DFT results

| Compound | Symmetry | System | Theory | Remark | Result | lab value |
|---|---|---|---|---|---|---|
| cubic MgZn3O4 | Pm-3m, cubic | - | SevenNet-l3i5 (machine-learned potential) | - | formation energy per atom -1.65 eV/atom | - |
| hexagonal ReWS2Se2 | P-6m2, hexagonal | - | PBE+D3(BJ) | - | atomic volume 18.2 Å³/atom | - |
| rhombohedral Ga5P3As2 | R3m, rhombohedral | - | r2SCAN0+D4 | - | calculated direct band gap 2.662 eV | GaP0.6As0.4 (alloy, F-43m): smallest direct gap = 2.16 eV (polycrystal, 1e+17 carriers per cm³, 300 K, electroreflectance) |
| monoclinic BiSb | P2/c, monoclinic | ε_biax = +1% in the (001) plane, all other strains zero | GGA-PBEsol | - | strain energy E_s 2.336 meV/atom; average in-plane normal stress (+ tensile, − compressive) 1.127 GPa | - |
| wurtzite ZnSe | - | - | PET-OMAD-S (machine-learned potential) | - | B_0 64 GPa | ZnSe (zincblende, F-43m): bulk modulus = 60 GPa |
| orthorhombic SrPbTi2O6 | Pmm2, orthorhombic | ε = +3.6% along [010], all other strain components zero | GGA-PBE | doubtful | direction-averaged hole mass m_h (harmonic mean) 1.481 m_0 | - |
| Ag5CuSb2 | Pmm2 | - | PET-MAD-S 1.6 (machine-learned potential) | - | formation energy per atom 0.10 eV/atom | - |
| hexagonal close-packed Zn | - | - | GGA-PBEsol | - | density of states within about 0.2 eV of the Fermi energy 0.182 states/eV per atom; average v_F 14.44 10⁵ m/s | - |
| trigonal PtNiCu3 | P3m1, trigonal | - | GGA-PBEsol | - | ħω_p (directional average) 3.888 eV; in-plane Drude plasma frequency 3.150 eV; Drude plasma energy ħω_p along the c axis 5.052 eV; direction-averaged ρλ 13.10 10⁻¹⁶ Ω m²; basal-plane ρλ 16.30 10⁻¹⁶ Ω m²; (ρλ)_c 9.409 10⁻¹⁶ Ω m² | - |
| Ba2LuRuO6 | Fm-3m | - | GGA-PBEsol | not the ground state | atomic volume 13.9 Å³/atom | volume = 14.15 Å³/atom (diffraction) |
| orthorhombic LiSbSe2 | Pmmm, orthorhombic | - | optB88-vdW | doubtful: it includes the strain energy of another functional's geometry | energy difference ΔE with respect to the I41/amd ordered configuration 47.83 meV/atom | - |
| α-Si3N4 | - | under uniaxial strain of -2.4% in the [0001] direction | GFN1-xTB (tight binding) | - | strain energy E_s 5.660 meV/atom; axial stress under uniaxial loading (tensile positive) -6.667 GPa | - |
| CdZnTe2 | P3m1 | +1.6% uniaxial strain along [1-100] | SevenNet-l3i5 (machine-learned potential) | - | atomic volume 33.2 Å³/atom | - |
| monoclinic Na6SiWO8 | P2, monoclinic | +1% (100) biaxial strain | GGA-PBEsol | doubtful | direction-averaged hole mass m_h (harmonic mean) 2.953 m_0 | - |
| trigonal ZnNiSb2 | P-3m1, trigonal | - | PET-OMat-S (machine-learned potential) | - | single-crystal elastic constant C44 28.87 GPa; Poisson's ratio ν_H in the Hill approximation 0.324; longitudinal sound velocity v_l (polycrystalline) 3.825 km/s; transverse elastic wave velocity in the polycrystal 1.952 km/s; Debye temperature Θ_D from the average sound velocity 239.0 K | - |
| hexagonal Bi2InGaO6 | P-6m2, hexagonal | - | r2SCAN meta-GGA | - | direction-averaged hole mass m_h (harmonic mean) 1.353 m_0 | - |
| Co3Si2 | P-6m2 | on the lattice of Ru3Si2 | GGA-PBEsol | - | net magnetic moment μ 0.52 μB per atom | - |
| orthorhombic SnGeO4 | Cmmm, orthorhombic | under uniaxial strain of +4.5% in the [100] direction | PET-MAD-S 1.6 (machine-learned potential) | - | lowest zone-center optical phonon frequency (negative if imaginary) 150.5 1/cm | - |
| trigonal MoSi2C3 | P3m1, trigonal | +0.5% (0001) biaxial strain | WC | - | atomic volume 11.4 Å³/atom | - |
| monoclinic CPb3 | Pm, monoclinic | ε = -3.6% along [100], all other strain components zero | GGA-PBEsol | - | mean NN distance 2.470 Å; shortest center-to-vertex distance in the C coordination polyhedron 1.286 Å; longest C bond length in the first coordination shell 2.281 Å | - |
| CuAu-ordered InGaSb2 | P-4m2, tetragonal | - | GGA-PBEsol | - | B_0 47 GPa | - |
| InTe | P63/mmc | -1.2% biaxial strain in the (0001) plane | HSE06@PBE | - | calculated energy gap 0.77 eV | InTe (P63/mmc): band gap = 1.8 eV (film, 2 layers, scanning tunnelling spectroscopy) |
| WZ AlAs | - | - | GGA-PBE | - | B_0 67 GPa | AlAs (F-43m): bulk modulus = 74 GPa (X-ray diffraction in a diamond anvil cell) |
| WNiAl10 | P312 | - | RPBE | - | density of states within about 0.4 eV of the Fermi energy 0.480 states/eV per atom | - |
| 2H-Ag | - | under uniaxial strain of -0.5% in the [0001] direction | DFT-LDA | - | lowest zone-center optical phonon frequency (negative if imaginary) 77.19 1/cm | - |
| fluorite-type CoSi2 | - | - | GGA-PBE | - | single-crystal elastic constant C44 84.84 GPa; Poisson's ratio ν_H in the Hill approximation 0.339; longitudinal sound velocity v_l (polycrystalline) 7.329 km/s; transverse elastic wave velocity in the polycrystal 3.615 km/s; Debye temperature Θ_D from the average sound velocity 515.0 K | C44 = 84 GPa (single crystal, 298 K, ultrasonic), Debye temperature = 520 K (calorimetric, low-temperature specific heat) |
| RuCoSi4 | R-3m | at 10 GPa | PET-OMAD-S (machine-learned potential) | - | atomic volume 12.9 Å³/atom | - |
| tetragonal MnCo3Cr8O16 | P-4m2, tetragonal | - | r2SCAN meta-GGA | - | maximum local spin moment 4.420 μB | - |
| orthorhombic HfTiV2O8 | Imm2, orthorhombic | - | PBE+rVV10L | - | density of states within about 0.4 eV of the Fermi energy 0.330 states/eV per atom; spin polarization around the Fermi energy 89.11 %; maximum local spin moment 1.003 μB | - |
| trigonal HgZn3Te4 | P3m1, trigonal | - | GGA-PBE | doubtful: the gap is so narrow that the bands may be inverted | electron effective mass m* 0.04 m_0 | - |
| cubic PbTiO3 | Pm-3m, cubic | constrained to the PbHfO3 lattice | HSE06 hybrid DFT | - | calculated direct band gap 2.835 eV | - |
| rhombohedral HgCd | R-3m, rhombohedral | - | GGA-PBE | - | density 10.50 g/cm^3; mean NN distance 3.058 Å; a-axis lattice constant 3.547 Å; c-axis length 13.62 Å; average nearest-neighbor distance at the 12-coordinate Cd site 3.303 Å | - |